PBE predicts that PrIrAl4Si2 (praseodymium iridium aluminum silicide) [P4/mmm, No. 123] (remark: 4f moments left out) has a net spin moment of 0.00 μ_B/atom.
HSE06 gives Cu4SiO4 [I-4m2, No. 119] a computed smallest valence-to-conduction band separation at the same k-point of 2.99 eV.
PBE gives SrRu2B2 [I4/mmm] a volume of 17.0 Å^3/atom.
HSE06 gives KNbBr6 (potassium niobium bromide) [I-4, No. 82] a computed band gap of 2.35 eV.
r2SCAN predicts that delafossite CuGaO2 [R-3m] (no spin) has a volume of 10.9 Å^3/atom. When CuGaO2 (R-3m) is measured, the volume is 11.32 Å³/atom (diffraction).
PBE gives the Mg-Hf-Re-Rh compound Mg2Hf8Re3Rh7 [R3m, No. 160] a net spin moment of 0.00 μ_B/atom.
r2SCAN gives the Th-U-Tc compound Th4U3Tc3 [P6_3mc, No. 186] a bulk elastic modulus of 78 GPa.
r2SCAN predicts that ZrTiB4 (zirconium titanium boride) [P6/mmm, No. 191] has a density of 5.37 g/cc, a formation energy with respect to competing phases of 19 meV/atom, a cohesive energy of the solid of 6.93 eV atom⁻¹ and a DOS(E_F) of 0.12 per eV per atom.